Within MACE-MPA-0 (machine-learned potential), rock-salt NbC is found to have an isotropic shear modulus μ (Hill approximation) of 176.4 GPa, an isotropic Young's modulus in the Voigt–Reuss–Hill (VRH) scheme of 450.1 GPa, an elastic constant C11 of 663.6 GPa, an elastic constant C12 of 170.2 GPa, an elastic constant C44 of 140.6 GPa and a ν (Hill average) of 0.276. Experiment gives it a shear modulus of 188 GPa (B1, 300 K), a Young's modulus of 429 GPa (polycrystal, 300 K, nanoindentation), a C11 of 620 GPa (rock salt, single crystal), a C12 of 200 GPa (rock salt, single crystal), a C44 of 150 GPa (rock salt, single crystal) and a Poisson's ratio of 0.22 (298 K).